Simulation summary

post-perovskite CaSnO₃ | HSE06 | lattice parameter a: 3.120 angstrom | lattice parameter b: 10.37 angstrom | c: 7.525 angstrom | theoretical density: 5.643 g/cm3 | nearest-neighbor distance averaged over all atoms: 2.120 angstrom | minimum nearest-neighbour distance: 2.047 angstrom; vs lab value: CaSnO3 (perovskite type, Pnma): density 5.572 g/cm³ (X-ray cell volume)
RuPt2 (space group I4/mmm), neutral H interstitial, 27-atom cell | r2SCAN | maximum host-atom displacement: 0.041 angstrom
tetragonal Ca₂InBi₅ (space group I4/mmm, No. 139), neutral bismuth vacancy (next to 8 Bi and 4 Ca), 32-atom cell, from the pure elements | TM (remark: doubtful: it includes the strain energy of another functional's geometry) | defect formation energy: 0.8 eV
RhAsTe (space group P21/c), (010) surface, 6.2 Å film | PBEsol | surface energy σ: 1.1 J/m²
trigonal Ca₂Cu₄SiGe (space group P3̄m1, No. 164) | PBEsol | bulk elastic modulus: 70 GPa
W2SeTe3 (space group Cm), sheet, 1 layer | r²SCAN+SOC (remark: doubtful) | ionization potential: 4.5 eV
(010) monoclinic ZrTaW₂C₄ surface (space group P2₁/m, No. 11), 4.7 Å film | r2SCAN | workfunction: 4.1 eV
Ca2Fe2Ge2N (space group C2/m) | PBEsol (remark: without LO-TO splitting) | highest-frequency Γ mode without LO–TO splitting: 902 cm-1
monoclinic SnSi₄C (space group Cm, No. 8), neutral carbon vacancy (next to 4 Si), 36-atom cell | r2SCAN | near-Fermi-level density of states (DOS, window half-width ≈ 0.4 eV): 0.178 states/eV per atom
tetragonal ZrTiSi₂Se₂ (space group P4mm, No. 99), neutral silicon-on-selenium antisite (4-fold site), 24-atom cell, from the pure elements | LAK (remark: doubtful: it includes the strain energy of another functional's geometry) | defect formation energy: 2.1 eV
MgCd3Te4 (space group Cm), Al substituting for Cd (site 2 of 3), 1 in 12 | r²SCAN+rVV10 | computed width of the largest electronic gap close to EF: 1.422 eV | computed energy separation between the highest filled and lowest empty states: 0.000 eV
tetragonal BaLa₂PdO₅ (space group P4/mbm, No. 127), substitutional iron on the palladium site, 1 in 4 | SCAN+rVV10 (remark: doubtful: it includes the strain energy of another functional's geometry) | substitutional energy: -0.8 eV
Hf2S2TeSe, sheet | HSE06 (remark: doubtful: it includes the strain energy of another functional's geometry) | mixing enthalpy ΔH_mix with respect to HfSTe and HfSSe in the same 2D structure: 0.949 meV per atom
AcTlI, neutral iodine vacancy in a sheet, 24-atom cell | HISS (remark: doubtful) | electron affinity χ: 3.4 eV
tetragonal YSc₂Pt₉ (space group P4/mmm, No. 123) | TM | near-Fermi-level density of states (DOS, window half-width ≈ 0.4 eV): 0.642 states/eV per atom
(100) tetragonal SrLaNiO₄ surface (space group I4mm, No. 107), 3.8 Å film | r2SCAN | max. atomic spin moment ms: 0.864 μ_B
(100) orthorhombic AgCuF₃ surface (space group Pnma, No. 62), 11.1 Å film | PBEsol | surface energy σ: 0.3 J/m²
tetragonal CaRu₂As₂ (space group I4/mmm, No. 139), substitutional tin on the arsenic site, 1 in 10 | r2SCAN | substitutional energy: 1.1 eV
La3ScSn12 (space group P4/mmm) | BEEF-vdW | near-Fermi-level density of states (DOS, window half-width ≈ 0.4 eV): 0.598 states/eV per atom
monoclinic Rb₂NaMnO₄ (space group P2₁/m, No. 11), substitutional nitrogen on the oxygen site (site 1 of 3), 1 in 16 | r2SCAN | computed energy separation between the highest filled and lowest empty states: 0.644 eV
tetragonal AlSb (space group P4₂/mnm, No. 136) | r2SCAN | volume: 31 Å3/atom; vs lab value: AlSb (F-43m): volume 28.86 Å³/atom (diffraction)
NbRh (space group P21/m), (010) surface, 11.4 Å film | PBEsol | near-Fermi-level density of states (DOS, window half-width ≈ 0.2 eV): 1.050 states/eV per atom
orthorhombic Pd₁₃Au₃ (space group Amm2, No. 38), substitutional nickel on the palladium site (site 1 of 7), 1 in 26 | HISS (remark: doubtful) | spin polarisation near the Fermi level: -62.06 % | net spin magnetisation per cell: 10.51 μ_B
Ga3BNAs3 (space group P1), neutral H interstitial, 32-atom cell | HSE06 | near-Fermi-level density of states (DOS, window half-width ≈ 0.4 eV): 0.093 states/eV per atom
tetragonal LaCoBC (space group P4/nmm, No. 129), neutral boron vacancy, 32-atom cell, from the pure elements | r2SCAN | defect formation energy: -0.7 eV
monoclinic Al₄NP₃ (space group Cm, No. 8), substitutional oxygen on the nitrogen site, 25% O | PBEsol+D3 | computed width of the largest electronic gap close to EF: 0.741 eV | computed energy separation between the highest filled and lowest empty states: 0.000 eV
ZrMo4 (space group I4/m), (100) surface, 7.2 Å film | HSEsol | near-Fermi-level density of states (DOS, window half-width ≈ 0.2 eV): 0.638 states/eV per atom
tetragonal ordered Ni₇Ga₀.₅Al₀.₅ (space group P4/mmm, No. 123), neutral aluminum-on-nickel antisite (site 3 of 5), 32-atom cell, from the pure elements | PET-OMat-S (machine-learned potential) | defect formation energy: -0.7 eV
V4AgGaC2 (space group P-6m2), (11-20) surface, 4.3 Å film | HSE12 | near-Fermi-level density of states (DOS, window half-width ≈ 0.2 eV): 0.391 states/eV per atom
monoclinic Ag₂CuAl (space group C2/m, No. 12) | PBEsol | near-Fermi-level density of states (DOS, window half-width ≈ 0.4 eV): 0.311 states/eV per atom
Zr2Co3Si4 (space group Cmce), (110) surface, 9.6 Å film | r²SCAN+rVV10 | near-Fermi-level density of states (DOS, window half-width ≈ 0.2 eV): 0.651 states/eV per atom
tetragonal Ti₂MoBi (space group P4/mmm, No. 123), neutral bismuth vacancy, 32-atom cell | TM | near-Fermi-level density of states (DOS, window half-width ≈ 0.4 eV): 0.718 states/eV per atom